Computed values

Calculations on CaCu2Si2 (I4/mmm, #139) with GGA-PBE yield a volume of 17 Å³/atom. In the lab, CaCu2Si2 (I4/mmm) shows a volume of 16.32 Å³/atom (diffraction).

With HSE06@PBE, we obtain for C (Fd-3m) (at 8 GPa) a calculated smallest direct gap of 7.008 eV. Experiment gives C (diamond, Fd-3m) at ambient pressure a smallest direct gap of 7.3 eV (298 K).

With PET-MAD-S 1.6 (machine-learned potential), we obtain for MgZnO2 (R3m) (+1.5% biaxial strain in the (0001) plane) (remark: without LO-TO splitting) a highest zone-center phonon frequency of 551 cm-1.

Calculations on sphalerite (zinc sulfide) (+1.6% biaxial strain in the (001) plane) with revPBE+D3(BJ) yield a mean electron effective mass of 0.18 m_e. When unstrained ZnS (cubic, F-43m) is measured, the electron mass is 0.34 m_e.